compound & symmetry & system & experimental value & functional & result \\
\hline
LaPd2Ge2 & I4/mmm & - & - & MS2 & electronic density of states near the Fermi level (within about 0.2 eV) 0.531 states/eV per atom \\
ordered W0.2Mo0.8 & Fmmm & strained +5.4% in shear between [001] and [010] & - & PET-OMAD-S (machine-learned potential) & strain energy 17.14 meV per atom; shear stress τ 6.672 GPa \\
SnCu & P4/mmm & - & SnCu (P63/mmc): volume 19.33 Å³/atom (diffraction) & PET-OMAD-S (machine-learned potential) & atomic volume 17.9 Å³ per atom \\
Hf5SiN8 & R-3m & - & - & PET-OMat-S (machine-learned potential) & single-crystal elastic constant C44 62.87 GPa; Poisson's ratio (Voigt–Reuss–Hill average) 0.312; polycrystalline longitudinal sound velocity 5.776 km s⁻¹; vt (polycrystal) 3.018 km s⁻¹; Debye temperature from elastic constants 432.9 K \\